Calculated properties

| Crystal | Space group | Theory | Remark | Volume per atom [Å³ per atom] | experimental value |
|---|---|---|---|---|---|
| HfNiPdSn | F-43m | BEEF-vdW | - | 17 | - |
| Pb2Cl5F | I4mm | PET-MAD-S 1.6 (machine-learned potential) | - | 35 | - |
| Ca4Mg2CoRh3 | C2 | HISS | doubtful | 22 | - |
| ordered RbBaAs0.5Sb0.5 | P4mm | HSE06 | - | 48 | - |
| Ag2GeSSe2 | Cmc2_1 | HSE06 | - | 25 | - |
| HfAl3 | Fmmm | r2SCAN | - | 17 | - |
| Fr3K2AgSbP | R3m | PBEsol | - | 38 | - |
| Zr3NiCu2Al3 | P-62m | PBEsol | - | 16 | - |
| AgAl6 | I4/mmm | MACE-MPA-0 (machine-learned potential) | - | 17 | - |
| Pb2Si4CGe5 | R3 | PBEsol | - | 21 | - |
| YAl2InN4 | P2/m | WC | - | 11 | - |
| CsZnCdBO3Cl2 | R3 | PBEsol | - | 24 | - |
| KBH4 | P42/nmc | PBEsol | - | 12 | volume 12.01 Å³/atom (diffraction) |